SiSn in F-43m, (110) surface, 12.7 Å film, hydrogen-capped
functional: GGA-PBE
EA: 3.52 eV

LiPd$_2$Sb in Fm$\bar{3}$m
functional: WC
near-Fermi-level density of states (DOS, window half-width ≈ 0.2 eV): 0.404 states/eV per atom
average band velocity magnitude at E$_F$: 8.003 10⁵ m/s

YSc$_5$N$_6$ in C2/m, (100) slab, 6.9 Å thick film
functional: GGA-PBE
mean nearest-neighbour distance: 2.264 Å
slab thickness d between the centres of the outermost atoms: 4.637 Å
minimum atomic pair distance r$_{min}$: 2.244 Å

B$_3$P$_2$As in I$\bar{4}$m2
functional: GGA-PBEsol
computed E$_g$: 0.96 eV

Na4Br3F in Pm-3m
functional: PET-MAD-S 1.6 (machine-learned potential)
G$_{Hill}$: 14.30 GPa
Young's modulus (Voigt–Reuss–Hill average): 35.96 GPa
highest zone-center phonon frequency of the computed cell: 202.6 cm⁻¹
Poisson's ratio (Voigt–Reuss–Hill average): 0.257
v$_L$ (polycrystal): 3.769 km s⁻¹
S-wave velocity of the polycrystalline material: 2.155 km s⁻¹

In$_2$GaAs$_3$ in P3m1, (11$\bar{2}$0) slab, 8.4 Å thick film
functional: GGA-PBEsol
mean nearest-neighbour distance: 2.528 Å
slab thickness d between the centres of the outermost atoms: 7.080 Å
minimum atomic pair distance r$_{min}$: 2.430 Å

Ga$_2$Te$_3$ (digallium tritelluride) in Cc
functional: GGA-PBE
volume: 33.2 Å^3/atom

ordered Ga$_{0.125}$Al$_{0.875}$P in Pm, $\mathrm{As_{P}}$ defect (site 4 of 6), sublattice concentration 1/16
functional: LDA
computed maximum gap around the Fermi energy: 1.672 eV
computed HOMO-LUMO gap: 1.672 eV

antifluorite lithium sulphide in Fm$\bar{3}$m, (110) slab, 8.1 Å thick film
functional: PET-OMAD-S (machine-learned potential)
surface formation energy: 0.57 J/m2

luzonite-type In$_{0.25}$Ga$_{0.75}$N
functional: GFN1-xTB (tight binding)
highest zone-center phonon frequency of the computed cell: 464.3 cm⁻¹
ΔH$_{mix}$ relative to GaN (F$\bar{4}$3m) and InN (F$\bar{4}$3m): -50.88 meV per atom

1T-HfS2 in P-3m1, As substituting for S, under -1% of biaxial strain in the (0001) plane, 1 in 18
functional: GGA-PBE
remark: doubtful
total magnetic moment per cell: 0.333 μB
maximum site-projected spin moment: 0.151 μB

hexagonal tungsten carbide in P$\bar{6}$m2, neutral $\mathrm{B_{i}}$ defect, (0001) biaxial strain ε = -1.5%, 36-atom cell, relative to the pure elements
functional: PET-OMAD-S (machine-learned potential)
E$_f$: 2.15 eV

NiCuAl in Imm2, neutral $\mathrm{Vac_{Al}}$ defect, pure-element reservoirs, 27-atom supercell
functional: PET-OMAD-S (machine-learned potential)
E$_f$: 2.50 eV

WMo$_3$Ge$_4$Si$_4$ in P4mm, neutral $\mathrm{W_{Mo}}$ defect (next to 5 Ge and 5 Si), pure-element reservoirs, 24-atom supercell
functional: PET-OMat-S (machine-learned potential)
E$_f$: 0.52 eV

beta-indium monoselenide in P6$_3$/mmc, neutral $\mathrm{In_{Se}}$ defect, 32-site supercell, μ_In at the In-rich limit
functional: PBE+D3
remark: doubtful: it includes the strain energy of another functional's geometry
E$_f$: 1.52 eV

ZrO$_2$ (zirconium oxide) in P4$_2$/nmc
functional: SevenNet-0 (machine-learned potential)
volume: 11.8 Å^3/atom
experiment: volume = 11.16 Å³/atom (diffraction)

CaMg in Cmmm, (100) slab, 3.9 Å thick film
functional: MEAM (force field)
surface formation energy: 0.56 J/m2

Mo2S3Te in Cm
functional: PBE+D3(BJ)
enthalpy of formation: -0.81 eV/atom

gamma-gallium(II) selenide, $\mathrm{P_{Se}}$ defect (site 2 of 2), sublattice concentration 1/14
functional: PBE+D3(BJ)
substitution energy: 1.35 eV

MgAl$_2$TiO$_6$ in P$\bar{3}$m1, neutral $\mathrm{Vac_{Mg}}$ defect, pure-element reservoirs, 40-atom supercell
functional: r²SCAN
E$_f$: 10.17 eV

Li$_2$TaNbO$_6$ in R3
functional: GLLB-SC
computed E$_g$: 6.76 eV

ThGaSi in I$\bar{4}$m2, (100) slab, 6.2 Å thick film
functional: r2SCAN+D3(BJ)-ATM
work function Φ: 3.78 eV

Hf$_4$CN$_2$ in I$\bar{4}$m2, (100) slab, 9.0 Å thick film
functional: GGA-PBEsol
near-Fermi-level density of states (DOS, window half-width ≈ 0.2 eV): 0.452 states/eV per atom

TiNiSi2, (100) film, about 8 Å thick (on the ordered crystal's own axes), with Hf for the outermost Ti
functional: r²SCAN
near-Fermi-level density of states (DOS, window half-width ≈ 0.2 eV): 0.340 states/eV per atom

In$_2$Al$_2$As$_3$Sb in Pm
functional: PET-MAD-S 1.6 (machine-learned potential)
bulk modulus B: 58 GPa

CrB-type ZrNi, (001) slab, 12.2 Å thick film
functional: revPBE
near-Fermi-level density of states (DOS, window half-width ≈ 0.2 eV): 0.827 states/eV per atom

Pb₂CuTeO₆ in I4/m, no. 87
functional: HSE06
computed maximum gap around the Fermi energy: 2.555 eV
computed HOMO-LUMO gap: 2.555 eV
maximum site-projected spin moment: 0.769 μB

LiAg2Ge in Fm-3m
functional: LDA
remark: doubtful: it includes the strain energy of another functional's geometry
enthalpy of formation: -0.17 eV/atom

Ag$_2$NiSn in P4/nmm
functional: GGA-PBEsol
C33: 130.4 GPa
C44: 46.01 GPa

ilmenite TiFeO$_3$, (0001) slab, 9.2 Å thick film
functional: HSEsol
maximum site-projected spin moment: 3.466 μB

sillimanite (Al$_2$SiO$_5$), $\mathrm{Ge_{Si}}$ defect, sublattice concentration 1/4
functional: GGA-PBEsol
remark: doubtful: it includes the strain energy of another functional's geometry
substitution energy: 3.68 eV

Lu2O3 in P-3m1, (0001) surface, 5.6 Å film
functional: HSE06@PBE
EA: 2.45 eV
experiment: Lu2O3 (Ia-3): electron affinity = 2 eV